First-principles data

Q: What does DFT (PBEsol) give for H2Cd2SiO5 in Imm2 (on the lattice of H2Zn2SiO5)?
A: The hole mass (harmonic mean over directions) is 2.133 m_e.

Q: What does PET-OMAD-S (machine-learned potential) give for LaZn2 in Imma, #74 (-0.8% (001) biaxial strain) (remark: doubtful: it relaxed to a cell whose proportions differ from the given one's by over 8%)?
A: The volume is 20.0 Å³ per atom.
As measured, unstrained LaZn2 (Imma) has a volume of 23.00 Å³/atom (diffraction).

Task: estimate the DFT (r2SCAN) result for a 2D sheet of HfMoTe4 (in-plane strain: +0.8%, biaxial) (remark: doubtful: the cells may differ in a second way, such as a distortion that only some of them made, so their differences needn't come from the stated change).
Answer: mean distance to the nearest neighbour 2.792 Å, height between the outermost atoms 3.688 Å, shortest distance from Hf to its first shell of neighbours 2.854 Å and longest distance from Hf to its first shell of neighbours 2.893 Å

Task: estimate the DFT (r2SCAN) result for Ba3RuNiO7 in I4mm, #107.
Answer: magnetic moment 0.29 μB per atom

Task: estimate the rVV10 result for ZnGeO2 in P4/nmm (remark: without LO-TO splitting).
Answer: highest zone-center phonon 573 cm⁻¹

Task: estimate the DFT (r2SCAN) result for AgLiTa2S6 in Cmmm, #65.
Answer: density of states within about 0.2 eV of the Fermi level 0.166 states/eV per atom

Task: estimate the DFT (PBE) result for ScIn2GaO6 in R3, #146.
Answer: lattice constant a 5.391 Å, lattice constant c 14.38 Å, density 6.062 g/cm³ and mean distance to the nearest neighbour 2.048 Å

Q: What does HSE06@PBE give for YLaSi2O7 in C2, #5?
A: The calculated band gap is 6.65 eV.

Task: estimate the DFT (r2SCAN) result for K4Cd2CS2 in P4/mmm, #123 (external pressure of 2 GPa).
Answer: density of states within about 0.2 eV of the Fermi level 0.440 states/eV per atom

Q: What does DFT (r2SCAN) give for TiTaAl2 in C2/m, #12 (+0.75% strain applied along the [010] axis)?
A: The volume is 16.3 Å³ per atom.

Task: estimate the DFT (PBE) result for CsInCl2 in Cmcm, #63.
Answer: calculated smallest direct gap 1.986 eV

Task: estimate the EAM (force field) result for Co4Ag in C2 (+4.5% shear strain between [100] and [010]).
Answer: energy relative to the unstrained cell 3.753 meV/atom and shear stress 2.118 GPa